Benchmark for Be4TeO7 (F-43m)

Density. Calculations give 4.163 g/cm³ with PBEsol, 4.2 g/cm³ with r2SCAN, 4.075 g/cm³ with PBE and 4.23 g/cm³ with HSE06. Measurements give 4.2 g/cm³ (cubic, powder, measured density).

Lattice constant a. Calculations give 7.659 Å with PBE, 7.582 Å with r2SCAN and 7.605 Å with PBEsol. Measurements give 7.577 Å (cubic, neutron powder diffraction).

Volume. Calculations give 9.232 Å³/atom with PBE+D3(BJ), 8.912 Å³/atom with LDA, 9.08 Å³/atom with r2SCAN, 9.36 Å³/atom with PBE, 9.385 Å³/atom with PET-OMAD-S (machine-learned potential), 9.368 Å³/atom with PET-OMat-S (machine-learned potential), 9.197 Å³/atom with PET-OMat-S+D3(BJ) (machine-learned potential), 9.368 Å³/atom with MACE-MPA-0 (machine-learned potential), 9.02 Å³/atom with HSE06 and 9.162 Å³/atom with PBEsol. Measurements give 9.06 Å³/atom (diffraction).